Computed values

Mg3Zn5S8 in P3m1 by PET-OMat-S (machine-learned potential) => V/N 21.3 A^3/atom
h-BN in P6₃/mmc, -0.75% uniaxial strain along [1-100] by rVV10 => lowest optical-branch frequency at the BZ center (negative for an imaginary mode) 46.11 1/cm
ordered AuGa₀.₅Al₀.₅O₂ in Pnnm by r2SCAN (remark: without LO-TO splitting) => highest-frequency Γ mode without LO–TO splitting 730 1/cm
delafossite PdCoO₂ in R3̄m, at 2.5 GPa by LDA => theoretical band-gap energy 0.00 eV [measured: PdCoO2 (R-3m) at ambient pressure: band gap 0 eV (a metal, no gap)]
ordered Sn₀.₅Ge₀.₅O₂ in P2₁2₁2 by PBEsol (remark: without LO-TO splitting) => highest-frequency Γ mode without LO–TO splitting 741 1/cm
Pt₂AgGa in P4/mmm by r2SCAN => resistivity–mean free path product in the basal plane 13.96 10⁻¹⁶ Ω m², ρ × λ parallel to the c axis 9.746 10⁻¹⁶ Ω m²
Hf₄CN₃ in Cmmm by r²SCAN+SOC => V/N 11.8 A^3/atom
ordered Al₀.₈Ga₀.₂N in Immm by HSE06 => theoretical min. direct gap 4.914 eV
Ba2CuAuO4 in P4/mmm, -2% biaxial strain in the (100) plane by HSE06 => V/N 16.4 A^3/atom
ordered Ta₀.₅Nb₀.₅P in Pmm2, -0.75% biaxial strain in the (010) plane by r2SCAN => unit-cell parameter a 3.306 Å, unit-cell parameter b 3.351 Å, lattice parameter c 11.34 Å, mass density 8.874 g cm⁻³, nearest-neighbor distance averaged over all atoms 2.523 Å, d_min(Ta–first shell) 2.514 Å
Tl₂ThSnS₄ in P2/m by r2SCAN => V/N 28.2 A^3/atom
CaAgCuSi₂ in I4̄m2 by HSE06 => formation energy from the elements -0.29 eV/atom
MoSnO₄ in P2₁3, +1.5% biaxial strain in the (001) plane by r2SCAN => V/N 16.8 A^3/atom
Ru₂CuAl in Pmmm by PBEsol => lowest optical-branch frequency at the BZ center (negative for an imaginary mode) 158.3 1/cm
ordered Si₀.₅Sn₀.₂₅Ge₀.₂₅ in Cc, +2% uniaxial strain along [001] by HSEsol => V/N 23.7 A^3/atom
IrAsS in P2₁3, on the lattice of IrSbS by r2SCAN (remark: without LO-TO splitting) => highest-frequency Γ mode without LO–TO splitting 327 1/cm
Zn₂Sn₃O₈ in C2/m by MACE-MPA-0+D3(BJ) (machine-learned potential) => formation energy from the elements -1.73 eV/atom
ordered Ga₀.₇₅Al₀.₂₅P₀.₂₅As₀.₇₅ in Pmm2, +1% biaxial strain in the (001) plane by PBEsol (remark: doubtful) => static dielectric constant ε_0 14.1
AlB2-type YB₂ by RPA@r²SCAN => formation energy from the elements -0.65 eV/atom
Ga₂NAs in R3m, at 12 GPa by PBEsol => DOS near E_F (about ±0.2 eV) 0.154 states/eV per atom, average Fermi velocity 4.555 10⁵ m/s, c-axis Drude plasma frequency 2.196 eV, directionally averaged resistivity–mean free path product 32.73 10⁻¹⁶ Ω m², resistivity–mean free path product in the basal plane 27.64 10⁻¹⁶ Ω m², ρ × λ parallel to the c axis 51.76 10⁻¹⁶ Ω m²
ordered NiSe₀.₂₅Te₀.₇₅ in R3m by PET-OMat-S (machine-learned potential) => V/N 21.9 A^3/atom
ordered AgBr₀.₅I₁.₅ in Pm by LDA => theoretical band-gap energy 0.00 eV
KVI3 in P63/mmc by MACE-MPA-0 (machine-learned potential) (remark: not the ground state) => c11 26.65 GPa, c12 10.81 GPa, c13 6.81 GPa, c33 29.27 GPa, c44 -2.10 GPa
ordered Sc₀.₅Ga₀.₅N in P4mm by PET-OMat-S (machine-learned potential) => V/N 10.8 A^3/atom
NaBiSSe in R3m by HSE06 => theoretical min. direct gap 2.077 eV
ZrGaAl2 in I4/mmm, at 15 GPa by LDA => V/N 15.1 A^3/atom
RbBe₂BO₃F₂ in R32 by mBEEF => theoretical min. direct gap 6.796 eV [measured: optical gap 8.18 eV (UV absorption edge)]
ZrAgGe₂ in P4/nmm by r2SCAN => mass density 7.915 g cm⁻³, nearest-neighbor distance averaged over all atoms 2.759 Å, unit-cell parameter a 3.861 Å, lattice parameter c 9.690 Å, average distance from the Ag site to its 8 nearest neighbors 2.742 Å
CsHO in Cmc21, -1.5% biaxial strain in the (001) plane by DD-r²SCANH => theoretical band-gap energy 7.53 eV
ordered Ca₀.₈Sr₀.₂O in I4/m by rigid-ion Morse (force field) => c44 40.98 GPa, Voigt-Reuss-Hill Poisson ratio ν_VRH 0.268, longitudinal wave velocity of the polycrystalline aggregate 6.998 km s⁻¹, polycrystalline shear wave velocity 3.940 km s⁻¹, elastic Debye temperature θ_D 538.2 K
ordered Hg₀.₇₅Zn₀.₂₅Se in R3m by r2SCAN => V/N 27.8 A^3/atom
ordered Mg₀.₂₅Hg₀.₅Zn₀.₂₅Te in Pmm2 by r²SCAN+rVV10+SOC => V/N 32.5 A^3/atom